According to r²SCAN+U, V2SiO4 (Fddd) has a theoretical minimum vertical gap between the valence and conduction bands of 2.40 eV.

According to HSE06 hybrid DFT, SrGaBO4 (Cc) has a theoretical minimum vertical gap between the valence and conduction bands of 5.69 eV.

In the lab, Cu2In2SiS6 (monoclinic) shows a density of 4.2342 g/cm³ (X-ray density). According to r²SCANh, Cu2In2SiS6 (Cc) has a theoretical minimum vertical gap between the valence and conduction bands of 1.54 eV, a theoretical density of 4.19 g/cm³ and an E_compound − E_competing phases of 44 meV/atom.

Measurements on Fe2O3 (corundum, R-3c) find a smallest direct gap of 2.58 eV (photoelectrochemical spectral response). At the DFT (PBE) level, Fe2O3 (I-4m2) shows a theoretical minimum vertical gap between the valence and conduction bands of 0.49 eV.

According to r²SCAN+U, MnFeO3 (Ibca) has a theoretical minimum vertical gap between the valence and conduction bands of 1.11 eV.

At the r²SCAN+U level, NiCo3ScO8 (C2/m) shows a theoretical minimum vertical gap between the valence and conduction bands of 1.13 eV.

According to DFT (PBEsol), K2P4O11 (C2) has a theoretical minimum vertical gap between the valence and conduction bands of 5.20 eV.

According to r2SCAN meta-GGA, KTaMoO6 (R3) has a theoretical minimum vertical gap between the valence and conduction bands of 3.67 eV.

According to r²SCAN+U, Ca2FeClF6 (P4/mmm) has a theoretical minimum vertical gap between the valence and conduction bands of 2.74 eV.

According to HSE06 hybrid DFT, KAlF3 (Fm-3m) has a theoretical minimum vertical gap between the valence and conduction bands of 4.47 eV.

According to r2SCAN meta-GGA, Sr2BiRhO6 (P21/c) has a theoretical minimum vertical gap between the valence and conduction bands of 0.35 eV.

At the HSE06 hybrid DFT level, RaCa2Bi2 (P-3m1) shows a theoretical minimum vertical gap between the valence and conduction bands of 1.57 eV.

According to HSE06 hybrid DFT, SrV2O6 (C2/m) has a theoretical minimum vertical gap between the valence and conduction bands of 4.57 eV.

As measured, K2PdO2 (Immm) has a density of 4.436 g/cm³ (X-ray density, X-ray diffraction). At the HSE06 hybrid DFT level, K2PdO2 (Immm) shows a theoretical minimum vertical gap between the valence and conduction bands of 3.57 eV, a theoretical density of 4.42 g/cm³ and an E_compound − E_competing phases of -80 meV/atom.

According to DFT (PBE), Li6BaNiO6 (R-3m) has a theoretical minimum vertical gap between the valence and conduction bands of 1.12 eV.

According to PBE0, SrTaF7 (R3m) has a theoretical minimum vertical gap between the valence and conduction bands of 8.83 eV, a theoretical density of 4.19 g/cm³ and an E_compound − E_competing phases of 24 meV/atom.

According to HSEsol, TlAlI4 (Pmn21) has a theoretical minimum vertical gap between the valence and conduction bands of 4.06 eV, a theoretical density of 4.69 g/cm³ and an E_compound − E_competing phases of 26 meV/atom.

At the HSE06 hybrid DFT level, Rb2GeBr6 (Fm-3m) shows a theoretical minimum vertical gap between the valence and conduction bands of 1.60 eV.

According to r2SCAN meta-GGA, Na3OsO5 (P3121) has a theoretical minimum vertical gap between the valence and conduction bands of 0.72 eV.

At the HSE06 hybrid DFT level, Ag3NbSe3S (R3m) shows a theoretical minimum vertical gap between the valence and conduction bands of 2.64 eV.

Experimentally, PdPS (Pbcn) has a band gap of 1.4 eV (single crystal, 300 to 450 K, thermal gap, twice the activation energy, resistivity vs temperature). At the DFT (PBE) level, PdPS (C2/c) shows a theoretical minimum vertical gap between the valence and conduction bands of 1.30 eV.

At the HSEsol level, LiHgAlCl4 (I-4) shows a theoretical minimum vertical gap between the valence and conduction bands of 5.05 eV, a theoretical density of 2.73 g/cm³ and an E_compound − E_competing phases of 99 meV/atom.

According to HSE06 hybrid DFT, RbIn(SeO4)2 (R-3) has a theoretical minimum vertical gap between the valence and conduction bands of 5.24 eV, a theoretical density of 3.98 g/cm³ and an E_compound − E_competing phases of -39 meV/atom.

At the HSE06 hybrid DFT level, CaBiF7 (Cmcm) shows a theoretical minimum vertical gap between the valence and conduction bands of 4.36 eV.

Experiment gives NiI2 (P-3m1) a band gap of 2.3 eV (film, 1 layer, scanning tunnelling spectroscopy). At the HSE06 hybrid DFT level, CdCl2-type NiI2 (R-3m) shows a theoretical minimum vertical gap between the valence and conduction bands of 2.52 eV.

According to r²SCAN+U+rVV10, K3Cu2V3F22 (P-1) has a theoretical minimum vertical gap between the valence and conduction bands of 0.82 eV.

At the HSE06 hybrid DFT level, Cd2OS (Pmn21) shows a theoretical minimum vertical gap between the valence and conduction bands of 0.85 eV, a theoretical density of 5.61 g/cm³ and an E_compound − E_competing phases of 69 meV/atom.

At the HSE06 hybrid DFT level, NbSeBr3 (P2/c) shows a theoretical minimum vertical gap between the valence and conduction bands of 1.82 eV.

According to r²SCAN+rVV10, BaSe·2H2O (P4mm) has a theoretical minimum vertical gap between the valence and conduction bands of 3.84 eV.

At the HSE06 hybrid DFT level, Pb3(IO3)2F4 (C2/m) shows a theoretical minimum vertical gap between the valence and conduction bands of 4.84 eV.

In the lab, HgS (P3221) shows a band gap of 2.1 eV (red form). According to HSE06 hybrid DFT, cinnabar (HgS) (P3221) has a theoretical minimum vertical gap between the valence and conduction bands of 2.40 eV.

At the r²SCAN+U level, KAgV2O6 (C2) shows a theoretical minimum vertical gap between the valence and conduction bands of 2.33 eV.